First-principles data

MgO4SnZn [Imma] (+2.4% (001) biaxial strain, out-of-plane dimension fixed) was studied in SevenNet-l3i5 (machine-learned potential), where its strain-induced change in total energy equals 12.15 meV atom⁻¹ and its direction-averaged in-plane stress σ_ip (positive for tension) equals 6.492 GPa.
HfO6Sr2Ti [Pmm2] (biaxially strained by +3% in the (001) plane) was studied in PBEsol (remark: doubtful), where its orientationally averaged effective hole mass (harmonic average) equals 1.452 mₑ.
AlGaIn2P4 [R3m] was studied in LDA, where its atomic volume equals 22.6 Å³ per atom.
Within PBEsol, HfPtSi2 [Pmn21] is found to have a density of states within about 0.2 eV of the Fermi energy of 0.290 states/eV per atom.
spinel MgS4Sc2 (starting from the I41/amd structure) was studied in PET-OMat-S (machine-learned potential), where its formation energy per atom equals -1.79 eV per atom.
Within LAK, GaSb [I-4m2] (-1.5% uniaxial strain along [110]) is found to have a density of states within about 0.2 eV of the Fermi energy of 0.393 states/eV per atom, a mean Fermi speed of 11.85 10⁵ m/s and a longitudinal stress in uniaxial tension (+) or compression (−) of -1.214 GPa.
When NiSnTi (F-43m) is measured, the Poisson's ratio is 0.271 (half-Heusler, polycrystal, hot-pressed) and the Debye temperature is 417 K (calorimetric, low-temperature specific heat). Within PW91, half-Heusler NiSnTi [F-43m] is found to have a VRH Poisson's ratio of 0.274, a v_L (polycrystal) of 5.480 km/s, a shear sound speed (polycrystalline) of 3.059 km/s and a Debye characteristic temperature from elastic data of 389.9 K.
La2LuO6Y [P3m1] was studied in revPBE, where its CBM effective mass equals 1.81 mₑ.
Within LDA, Pb3STe2 [I4/mmm] (+1.6% biaxial strain in the (001) plane) (remark: doubtful) is found to have an orientationally averaged effective hole mass (harmonic average) of 0.228 mₑ.
ClCs2PRb2 [R-3m] was studied in HSE03 (remark: doubtful: the step to a band edge, which was taken from another method's bands, may not hold here), where its calculated band gap E_g equals 0.37 eV.
Br3Cl3Cs2Sn2 [Pmmm] was studied in PW91, where its CBM effective mass equals 0.12 mₑ.
Within PBE, Ba2O7Ta2 [Imma] (biaxially strained by +0.75% in the (010) plane) is found to have a strain-induced change in total energy of 1.075 meV atom⁻¹ and a direction-averaged in-plane stress σ_ip (positive for tension) of 1.716 GPa.
Cd2Pb8S5Te5 [Cm] (uniaxial strain ε = +2% along [100]) was studied in PBE, where its strain-induced change in total energy equals 1.665 meV atom⁻¹ and its longitudinal stress in uniaxial tension (+) or compression (−) equals 0.864 GPa.
A nanosheet of Br2Mg was studied in PW91, where its lowest zone-center optical phonon frequency (negative if imaginary) equals 86.55 1/cm.
Within PBEsol, AgCrS2 [R3m] (-3% biaxial strain in the (0001) plane) is found to have an out-of-plane strain normal to (0001) of 2.451 %.
When unstrained H2Lu (Fm-3m) is measured, the volume is 10.62 Å³/atom (diffraction). Within PBEsol, cubic H2Lu (biaxially strained by -0.5% in the (111) plane) is found to have an atomic volume of 10.1 Å³ per atom.
Experiment gives ClK (Fm-3m) a band gap of 8.7 eV. Within GW (G₀W₀@PBE), ClK is found to have a calculated direct band gap of 7.989 eV.
Within r2SCAN+rVV10, Al2As3B4N3 [Amm2] is found to have a CBM effective mass of 0.60 mₑ.
Within PBE, F6KNaZn2 [Fm-3m] (uniaxial strain ε = +3% along [001]) (remark: doubtful) is found to have an orientationally averaged effective hole mass (harmonic average) of 1.126 mₑ.
HfZrSn2S8 [Pm] (-2% biaxial strain in the (001) plane) was studied in r2SCAN+D3(BJ), where its CBM effective mass equals 0.69 mₑ.
Within PBEsol, Ag2Ga [P-62m] is found to have a unit-cell edge length a of 7.626 Å, a lattice parameter c of 2.904 Å, a crystal density of 9.722 g/cm3, an average distance from each atom to its closest neighbor of 2.704 Å, a shortest Ag–X distance (X in the first shell) of 2.661 Å and a largest Ag–ligand distance in the first coordination shell of 2.953 Å.
Within r2SCAN, Ge2HfO8Zr [I-4] (biaxially strained by -1% in the (001) plane) is found to have a calculated direct band gap of 4.980 eV.
Within PET-OMAD-S (machine-learned potential), CsCl-type PdLi [Pm-3m] (+1% biaxial strain in the (001) plane) is found to have a lowest zone-center optical phonon frequency (negative if imaginary) of 379.5 1/cm.
A nanosheet of BiSbTe3 (+3% in-plane biaxial strain) was studied in HSE06@PBE, where its E_vac − E_CBM equals 4.58 eV.
Ni2Pd [Immm] was studied in PBEsol, where its atomic volume equals 11.9 Å³ per atom.
Within PBEsol, Cs2O6IBr [Cm] is found to have a formation energy per atom of -0.95 eV per atom.
Experimentally, BaS3Ti (P63/mmc) has a volume of 22.92 Å³/atom (diffraction). Within PET-OMat-S (machine-learned potential), BaS3Ti [P63/mmc] is found to have an atomic volume of 23.4 Å³ per atom.
HfSTe [P3m1] (uniaxial strain ε = +1% along [11-20]) was studied in PBE+D3(BJ), where its mean transverse strain ε_trans equals -0.177 %.
Within PBEsol, AuBiNi2 [Fm-3m] is found to have a crystal density of 14.05 g/cm3, an average distance from each atom to its closest neighbor of 2.718 Å, a unit-cell edge length a of 6.278 Å and a mean Bi-site bond distance (CN = 8) of 2.718 Å.
Within PET-MAD-S 1.6 (machine-learned potential), CGe6Sn [P3m1] is found to have an atomic volume of 21.1 Å³ per atom.
In experiments on NNb (P-6m2), a = 2.94, c = 2.79 Å (diffraction). In experiments on NNb (B1 (NaCl), Fm-3m), the density is 8.43 g/cm³. WC-type NNb [P-6m2] was studied in PBE, where its crystal density equals 8.169 g/cm3, its average distance from each atom to its closest neighbor equals 2.231 Å, its unit-cell edge length a equals 2.954 Å, its lattice parameter c equals 2.875 Å and its shortest Nb–X distance (X any atom) equals 2.231 Å.
Within PBE+D3(BJ), a sheet of Ga2SeS (remark: doubtful) is found to have an IP of 5.88 eV.